Simulation summary

crystal	symmetry	system	method	remark	result	observed
Ba2Sc2Ag2SeS5	Cm	-	DFT-PBEsol	-	volume per atom 22.6 Å³/atom	-
LiScPb2O6	R3	-	r2SCAN+rVV10	-	electron effective mass 0.41 mₑ	-
SnSc4Te7	P-3m1	-	r2SCAN+rVV10	-	cell parameter a 4.180 Å; c 24.12 Å; density ρ 5.422 g/cm3; average nearest-neighbor distance ⟨dNN⟩ 2.919 Å	-
CuBC4N4	P-43m	-	MACE-MPA-0 (machine-learned potential)	without LO-TO splitting	top zone-centre optical mode 2289 1/cm	-
NaAgAsCl6	C2	-	DFT (r2SCAN)	-	volume per atom 25.7 Å³/atom	-
Ni2AlGa	P4/mmm	-	HSE12	without LO-TO splitting	top zone-centre optical mode 312 1/cm	-
VRh	Cmmm	+4.5% biaxial strain in the (100) plane	vdW-DF	-	N(E) within ~0.2 eV of EF 0.860 states/eV per atom; mean magnitude of the group velocity on the Fermi surface 2.407 10⁵ m/s; strain energy Es 48.73 meV atom⁻¹; half-trace of the in-plane stress tensor (compression negative) 11.57 GPa	-
Rb2CaThTe4	P2/m	-	optB88-vdW	-	calculated band gap 1.40 eV	-
SiSn	Cm	external pressure of 3 GPa	hybrid DFT (HSE06)	doubtful	calculated band gap 0.24 eV	-
Rh4Ni	I4/m	external pressure of 10 GPa	hybrid DFT (HSE06)	without LO-TO splitting	top zone-centre optical mode 243 1/cm	-
BaSrCdAs2	Cmc21	-1% biaxial strain in the (001) plane	PET-OMat-S (machine-learned potential)	-	lowest zone-center optical phonon frequency (negative if imaginary) 59.35 1/cm	-
AlB3N4	P-4m2	-	DFT (r2SCAN)	without LO-TO splitting	top zone-centre optical mode 1183 1/cm	-
CaAgCuSi2	F222	-	PET-OMat-S (machine-learned potential)	-	volume per atom 17.9 Å³/atom	-
MgTi2Sn	P4/mmm	-	OFR2	-	N(E) within ~0.2 eV of EF 0.944 states/eV per atom; mean magnitude of the group velocity on the Fermi surface 3.130 10⁵ m/s	-
Mg4PtCu	I422	-	PET-OMat-S (machine-learned potential)	-	B0 65 GPa	-
argutite (GeO2)	-	(110) plane strained biaxially by -0.75%	OFR2	-	volume per atom 9.3 Å³/atom	unstrained GeO2 (P42/mnm): volume = 9.26 Å³/atom (diffraction)
Cd2Ga2O5	R3m	-	DFT (r2SCAN)	-	E_f -1.55 eV per atom	-
Ca3Nb2O8	R-3m	-	hybrid DFT (HSE06)	-	lowest zone-center optical phonon frequency (negative if imaginary) -69.49 1/cm	-
CsNaOsO4	I-4	-	DFT-PBEsol	doubtful	ε(0) 4.9	-
GaAlBiSb	Cc	+4.5% shear strain between [001] and [010]	PET-OMat-S (machine-learned potential)	-	lowest zone-center optical phonon frequency (negative if imaginary) 42.39 1/cm	-
ZrNb4	R-3m	-	PET-OMAD-S (machine-learned potential)	-	C44 24.14 GPa; ν (Hill average) 0.454; speed of sound (longitudinal, polycrystalline) 4.146 km/s; S-wave velocity of the polycrystalline material 1.205 km/s; elastic Debye temperature θD 155.3 K	-
LaIn2Al	P4/mmm	-	HSE12s	without LO-TO splitting	top zone-centre optical mode 208 1/cm	-
Hf3SSe5	R3	-	r2SCAN+D3(BJ)+SOC	-	mh* (harmonic average over directions) 0.326 mₑ	-
CaZn2P2	P-3m1	(0001) plane strained biaxially by -3%	DFT-PBEsol	-	cell parameter a 3.867 Å; c 6.846 Å; density ρ 4.360 g/cm3; average nearest-neighbor distance ⟨dNN⟩ 2.456 Å; min. Zn–1NN distance 2.355 Å; longest Zn–neighbour distance in the first coordination sphere 2.519 Å	unstrained CaZn2P2 (CaAl2Si2 type, P-3m1): a = 4.038, c = 6.836 Å (X-ray diffraction)